Simulation summary

When Be8HfTi3 (#69) is calculated with HSE06, the density of states within about 0.4 eV of the Fermi level is 0.435 states/eV per atom.
We ran OFR2 on HfTaW2C4 (#12) (biaxially strained by +0.8% in the (001) plane) and found that its computed band gap is 0.00 eV.
When SbP3 (#146) is calculated with RPA@r²SCAN, the energy of formation is 0.11 eV per atom.
We ran r2SCAN on A15 Mo3Pt (#223) and found that its density of states within about 0.2 eV of the Fermi level is 1.027 states/eV per atom.
When hexagonal gadolinium oxide ([11-20]–[1-100] shear strain: +5.4%) is calculated with PBEsol+SOC, the net moment is 2.78 μB per atom.
We ran HSE06 on CsGeO (I4/mmm) and found that its computed band gap is 0.00 eV.
When Rb2H4AsPO8 (#5) is calculated with HSE06, the computed band gap is 6.33 eV.
We ran PBEsol on Lu2S3 (lutetium sulfide) (#70) and found that its computed band gap is 1.39 eV. When Lu2S3 (R-3c) is measured, the band gap is 3.44 eV (295 K, optical absorption edge).
When Zr2Zn3Al3 (#47) is calculated with PET-MAD-S 1.6 (machine-learned potential) (remark: without LO-TO splitting), the top optical phonon is 334 cm⁻¹.
We ran r2SCAN on CsCuC2 (P4/mmm) and found that its onset of strong absorption (10 per μm) is 2.337 eV, its reflectance at 589 nm is 16.53 %, its refractive index at 589 nm is 2.312, its extinction coefficient at 589 nm is 0.331, its refractive index at 193 nm is 1.602 and its extinction coefficient at 193 nm is 0.309.
We ran PET-OMAD-S (machine-learned potential) on Zr4Li (#12) and found that its bulk modulus is 78 GPa.
When BaCaBi (#129) is calculated with r2SCAN, the lowest optical phonon at the zone centre (negative if imaginary) is 36.66 cm⁻¹.
When MgAg2GeSe4 (#40) is calculated with r²SCAN+rVV10, the median energy of the optical transitions is 4.484 eV.
We ran rVV10 on C4H9Cl2F3O3PSeSb (#14) (remark: without LO-TO splitting) and found that its top optical phonon is 3082 cm⁻¹.
We ran rev-vdW-DF2 on Ti4ZrSe10 (#164) ([1-100]–[11-20] shear strain: +1.5%) and found that its density of states within about 0.4 eV of the Fermi level is 0.380 states/eV per atom, its energy relative to the unstrained cell is 0.716 meV/atom and its shear stress is 0.681 GPa.
When NiRu3Co2 (#38) is calculated with MGGAC, the net moment is 0.69 μB per atom.
We ran WC on TiPt (#166) (remark: doubtful: it includes the strain energy of another functional's geometry) and found that its energy relative to the Pmma structure is 358.6 meV/atom.
We ran r2SCAN on ScBiS3 (#161) and found that its energy of formation is -1.28 eV per atom.
We ran PBEsol+D3(BJ) on GaAlSe2 (#187) (biaxially strained by -2% in the (0001) plane) and found that its computed band gap is 0.91 eV.
When C6H5N3OSe (#4) (P = 6 GPa) is calculated with r²SCAN+D3(BJ) (remark: doubtful), the hole mass (harmonic mean over directions) is 4.331 m_e.
We ran LDA on C5FeO5 (#15) (P = 1.5 GPa) (remark: doubtful) and found that its hole mass (harmonic mean over directions) is 5.925 m_e.
When TiPtPb (F-43m) is calculated with PET-OMat-S+D3(BJ) (machine-learned potential), the energy of formation is -0.46 eV per atom.
We ran r²SCAN+D3(BJ) on Zr2WReS8 (Pmm2) and found that its energy of formation is -1.16 eV per atom.
We ran PBEsol on RuAu2O2F4 (#12) and found that its mean distance from the Au site to its first shell of neighbours is 1.977 Å.